We ran HISS on Ni4PdMn (F-43m, no. 216) (remark: doubtful) and found that its spin polarization P close to the Fermi level is -46.91 %. When Ag8Cr (I4/mmm, no. 139) is calculated with AM05, the magnetization M is 0.49 μB/atom. When Pd2GeSi (Pmc21) is calculated with DFT-r2SCAN, the formation energy from the elements is -0.46 eV atom⁻¹. When dipotassium oxide (K2O) (Pnma, no. 62) is calculated with PET-OMat-S+D3(BJ) (machine-learned potential), the volume per atom is 19.8 A^3/atom. In the lab, K2O (Fm-3m) shows a volume of 22.22 Å³/atom (diffraction). We ran DFT-r2SCAN on TlHSiF6 (P1) and found that its effective mass of electrons is 0.82 m₀. When Ir2RuVO8 (Immm, no. 71) is calculated with PET-OMat-S (machine-learned potential) (remark: doubtful: the cell and its end members may not have kept one structure), the alloy formation enthalpy from the Cmmm parent compounds RuIrO4 and VIrO4 is -2.411 meV per atom. We ran DFT-HSE06 on Sn4Cu2Pd (R-3m, no. 166) (remark: without LO-TO splitting) and found that its highest-frequency Γ mode without LO–TO splitting is 193 cm^-1. We ran rMS-RPBEl on aluminum antimonide (AlSb) (P6_3/mmc, no. 194) (-2% biaxial strain in the (0001) plane) and found that its volume per atom is 23.2 A^3/atom. Experiment gives unstrained AlSb (F-43m) a volume of 28.86 Å³/atom (diffraction). We ran PBEsol+SOC on RhMoVTa (F-43m, no. 216) and found that its calculated band gap Eg is 0.00 eV. When WSTe (Cm, no. 8) is calculated with optPBE-vdW, the volume per atom is 22.8 A^3/atom. When MgZn3S2Se2 (Amm2) is calculated with OFR2, the formation energy from the elements is -0.96 eV atom⁻¹. When KAuH3 (I4/mmm) is calculated with DFT-PBEsol, the bulk elastic modulus is 21 GPa. When Pd5Mg (Cmmm, no. 65) is calculated with EAM (force field), the bulk elastic modulus is 148 GPa. We ran DFT-r2SCAN on MgPbZnSe3 (P3m1) (on the lattice of MgHgZnSe3) and found that its minimum optical phonon frequency ω_min at the Γ point (imaginary modes negative) is -25.74 cm^-1. When scandium tantalate (ScTaO4) (C2/c, no. 15) (on the lattice of YTaO4) is calculated with DFT-PBEsol, the static dielectric constant κ is 57.4. When Al3Pt2 (I4/mmm, no. 139) (on the lattice of Ru2Al3) is calculated with BEEF-vdW, the c-axis resistivity scaling figure of merit (ρ0λ) is 15.29 10⁻¹⁶ Ω m². We ran MGGAC on post-perovskite calcium ruthenium trioxide (remark: doubtful: a missing or small moment may come from starting with too little spin, or none) and found that its D(E) averaged from about 0.4 eV below to about 0.4 eV above EF is 0.591 states/eV per atom. When GaZnMg (P6_3/mmc, no. 194) is calculated with PET-OMat-S (machine-learned potential), the Hill-averaged shear modulus GH is 13.74 GPa, the Young's modulus (Voigt–Reuss–Hill average) is 37.68 GPa, the C11 is 88.13 GPa, the C12 is 48.78 GPa, the C13 is 37.43 GPa and the C33 is 47.33 GPa. We ran DFT-HSE06 on Sr3SSe2 (P-3m1, no. 164) (-0.5% uniaxial strain along [1-100]) and found that its volume per atom is 29.6 A^3/atom. When Al2CuAsS2 (I-4m2, no. 119) is calculated with PET-OMAD-S (machine-learned potential), the formation energy from the elements is -0.67 eV atom⁻¹. We ran DFT-HSE06 on Al4InSbAs4 (R3m, no. 160) (-0.5% biaxial strain in the (11-20) plane) and found that its volume per atom is 25.1 A^3/atom. When Hf3S2Se2Te2 (P3m1, no. 156) (-2.25% biaxial strain in the (0001) plane, other dimensions held) is calculated with r2SCAN+D3(BJ), the minimum optical phonon frequency ω_min at the Γ point (imaginary modes negative) is 18.23 cm^-1. When CuSnBi (F-43m) (at 4.5 GPa) is calculated with DFT (LDA) (remark: without LO-TO splitting), the highest-frequency Γ mode without LO–TO splitting is 129 cm^-1. When Ti4Hf2CN5 (P3m1, no. 156) is calculated with PET-MAD-S 1.6 (machine-learned potential), the minimum optical phonon frequency ω_min at the Γ point (imaginary modes negative) is 88.21 cm^-1. We ran MACE-MPA-0 (machine-learned potential) on CuMgRbSe2 (Cmme, no. 67) and found that its Hill-averaged shear modulus GH is 6.81 GPa, its Young's modulus (Voigt–Reuss–Hill average) is 17.98 GPa, its νH is 0.319, its isotropic aggregate VP is 2.583 km/s, its transverse elastic wave velocity in the polycrystal is 1.332 km/s and its ΘD (elastic) is 145.1 K. We ran DFT-PBEsol on MgHgBeS3 (Imm2) (-4.5% biaxial strain in the (001) plane) and found that its elastic strain energy is 20.55 meV per atom and its mean in-plane stress (negative in compression) is -3.815 GPa. When half-Heusler CoZrAs (-1.2% biaxial strain in the (001) plane) is calculated with DFT-PBEsol, the minimum optical phonon frequency ω_min at the Γ point (imaginary modes negative) is 217.8 cm^-1, the mean κ_lat (T = 300 K) is 23.32 W/mK, the phonon thermal conductivity κph in the plane normal to c at 300 K is 23.55 W/mK, the lattice thermal conductivity in the c direction at 300 K is 22.88 W/mK and the isotopically pure lattice thermal conductivity κ_pure at 300 K, averaged over x, y and z is 24.04 W/mK. When Fe5W (P-62m, no. 189) (on the lattice of WNi5) is calculated with DFT-PBEsol (remark: without LO-TO splitting), the highest-frequency Γ mode without LO–TO splitting is 287 cm^-1. When Al2Ni3CuTi2 (P-4m2, no. 115) is calculated with DFT (LDA), the volume per atom is 12.2 A^3/atom. We ran r2SCAN+D3(BJ) on Bi3SbSeTe5 (Cm, no. 8) and found that its calculated band gap Eg is 0.44 eV. When beta-ZnPd (P4/mmm, no. 123) is calculated with vdW-DF3-opt1, the D(E) averaged from about 0.4 eV below to about 0.4 eV above EF is 0.321 states/eV per atom. When Ga2Ti4VTa (I4/mmm, no. 139) (-2% biaxial strain in the (001) plane) is calculated with r2SCAN+SOC, the magnetization M is 0.06 μB/atom.